First-principles data

1. Mg₄ZnO₅ (Immm), (001) surface plane, t_film = 7.5 Å: GGA-PBE calculated energy band gap 1.45 eV
2. HfCuGe (I4/mmm), (001) surface plane, t_film = 13.3 Å: GGA-PBEsol surface energy γ 1.97 J m⁻²
3. ZrTiO4 (P21): GGA-PBEsol average volume per atom 10.6 Å³ per atom
4. SnPbSSe, ultrathin sheet: WC (remark: doubtful: it includes the strain energy of another functional's geometry) E_mix (reference: Sn₂SSe and Pb₂SSe sheets of the same type) -0.601 meV/atom
5. Mg (R-3m), (0001) surface, 13.1 Å film: LDA D(E) averaged from about 0.2 eV below to about 0.2 eV above E_F 0.419 states/eV per atom
6. alpha-GeSe, ultrathin sheet, 1-layer: rSCAN E_vac − E_CBM 3.37 eV; vs observed: GeSe (Pnma): electron affinity = 4.27 eV (ionisation energy less the band gap)
7. tetragonal WSi₂, substitutional Ga on the Si site (Ga_Si), 1 out of 18: GGA-PBE substitution energy 0.59 eV
8. delafossite PdCoO₂, (101̄0) surface plane, t_film = 5.0 Å: r²SCAN work function Φ 5.80 eV; vs observed: PdCoO2 (R-3m): work function = 7.8 eV (single crystal, (0001) face, scanning tunnelling microscopy)
9. YSc₂In₂N₅ (C2/m), (100) surface plane, t_film = 14.2 Å: GGA-PBE calculated energy band gap 0.00 eV
10. ZrGeTe (P4/nmm), substitutional Se on the Te site (Se_Te), 1 out of 8: GGA-PBE calculated highest occupied to lowest unoccupied eigenvalue gap 0.000 eV
11. hexagonal GeO₂: PBE0@PBE calculated energy band gap 5.82 eV; vs observed: band gap = 6.6 eV (hexagonal, quartz type)
12. L12 Pd3Pt (Pm-3m): LDA (remark: doubtful) D(E) averaged from about 0.4 eV below to about 0.4 eV above E_F 1.506 states/eV per atom
13. SnSiO₄ (P2), substitutional N on the O site (N_O) (site 2 of 6), x_N = 4.17%: GGA-PBE d_avg (doped site to nearest atom) 1.797 Å, relative change in mean atomic volume -0.789 %
14. K₂NaCoF₆ (F4̄3m): MS2 net spin moment 0.40 μB/atom
15. EuSrO2 (P4/mmm): r²SCAN net spin moment 1.75 μB/atom
16. GeSc2SeTe3 (Imm2), (100) surface, 11.4 Å film: GGA-PBEsol calculated lowest direct band-gap energy E_dir 0.782 eV
17. Mg3ZnO4 (Pm-3m), Cu substituting for Mg, 1 in 12: vdW-DF (remark: doubtful: it includes the strain energy of another functional's geometry) substitution energy 5.22 eV
18. Ta2NbGe6 (C222): PBE+rVV10L (remark: doubtful: it includes the strain energy of another functional's geometry) alloy formation enthalpy from the P6222 parent compounds TaGe₂ and NbGe₂ -1.175 meV/atom
19. LiH₄N₃C₃O₄ (P1̄): PBE+D3(BJ) electron effective mass 2.95 m_e
20. Pb₂Sn₄S₃Se₃ (Pm), neutral Pb on the S site (Pb_S) (site 3 of 3), 24-atom simulation cell: r²SCAN average outward displacement of the defect's nearest neighbors 0.057 Å, maximum host-atom displacement 0.565 Å
21. GeSi2N4 (Cc), C substituting for N (site 4 of 4), 1 in 16: r²SCAN total spin magnetic moment of the cell 1 μB, highest spin magnetic moment among all atomic sites 0.382 μB
22. anatase-type SnO₂ (I4₁/amd), (100) surface plane, t_film = 8.0 Å: LDA E_vac − E_CBM 5.58 eV; vs observed: SnO2 (P42/mnm): electron affinity = 4.8 eV
23. γ-In2S3 (P-3m1), sheet, 1 layer: HSE06@PBE ionization potential 7.46 eV
24. LiTi3Se6 (P-3m1), neutral Se vacancy (site 1 of 3), 30-atom cell, from the pure elements: rev-vdW-DF2 (remark: doubtful: it includes the strain energy of another functional's geometry) E_f 2.83 eV
25. Bi₂Sb₂Se₃Te₃, neutral Se vacancy (V_Se) (site 2 of 3) in a sheet, 20-atom supercell, referenced to the pure elements: GGA-PBEsol E_f 1.41 eV
26. Mg2Sn2As3 (R3m), neutral Sn vacancy (3-fold site), 28-atom cell: GGA-PBEsol D(E) averaged from about 0.4 eV below to about 0.4 eV above E_F 0.353 states/eV per atom
27. Ga₄TeSeS₂ (Cm), ultrathin sheet, 1-layer: MS2 (remark: doubtful) E_vac − E_CBM 3.93 eV
28. SrPbPI (R3m), sheet, 2 layers: LDA (remark: doubtful) work function Φ 6.20 eV
29. alpha-cristobalite SiO2 (P41212), (100) surface, 7.6 Å film: GGA-PBE ionization potential 8.00 eV; vs observed: SiO2 (amorphous): ionisation energy = 9.4 eV
30. W₃MoS₆O₂ (Cm): r²SCAN (remark: doubtful: it includes the strain energy of another functional's geometry) alloy formation enthalpy from the Imm2 parent compounds W₃MoS₈ and W₃MoO₈ 56.20 meV/atom
31. Si, (001) surface plane, H-passivated thin film, t = 4.1 Å: GGA-PBE ionization potential 5.67 eV
32. Hg₃SeTe₂ (P3m1), (112̄0) surface plane, t_film = 4.5 Å: HSE06 calculated lowest direct band-gap energy E_dir 1.924 eV